We ran r2SCAN meta-GGA on YInSi2O7 (C2, no. 5) and found that its bulk modulus B0 is 153 GPa.
When Sc6Al2CN (Fm-3m, no. 225) is calculated with DFT (PBEsol), the ρ(300 K) is 22.0 μΩ-cm.
When Ag2HgSnS2Se2 (Fmm2, no. 42) ((001) biaxial strain, ε = +2.4%) is calculated with BEEF-vdW, the ΔE vs. the undeformed cell is 3.273 meV/atom and the average in-plane stress (tensile positive) is 0.783 GPa.
We ran rVV10 on Ge2TiF8 (C2/m, no. 12) (remark: without LO-TO splitting) and found that its highest Γ-point phonon frequency is 576 1/cm.
We ran r2SCAN+rVV10+SOC on TaNbP2 (Pmm2, no. 25) ((010) biaxial strain, ε = -0.75%) and found that its volume is 15.6 Å^3/atom.
When Sc3S2 (R-3m) (-1.2% uniaxial strain along [0001]) is calculated with DFT (PBEsol), the volume is 18.8 Å^3/atom.
We ran r2SCAN+D3(BJ) on CH2N4 (P1, no. 1) and found that its formation enthalpy is 0.15 eV atom⁻¹. Measurements on it find a formation enthalpy of 237.1 kJ/mol (quoted from the NIST WebBook).
When Zr3Zn2In (P4/mmm) is calculated with r2SCAN-L, the D(E) averaged from about 0.2 eV below to about 0.2 eV above EF is 0.876 states/eV per atom.
When BeMg3SeTeS2 (Cm, no. 8) is calculated with DFT (PBEsol), the lowest Γ-point phonon frequency excluding acoustic modes (imaginary reported as negative) is 58.12 1/cm, the average electronic part of the relative permittivity is 5.106 and the n_avg (long-wavelength limit, mean over directions) is 2.260.
When Ba6Se3TeS2 (C2/m, no. 12) is calculated with DFT (PBEsol), the computed lowest direct bandgap is 1.692 eV.
When SrAgZn2Sn (Imm2, no. 44) is calculated with PET-MAD-S 1.6 (machine-learned potential), the bulk modulus B0 is 52 GPa.
We ran DFT (PBEsol) on WPtAl2 (P4/mmm, no. 123) and found that its bulk modulus B0 is 204 GPa.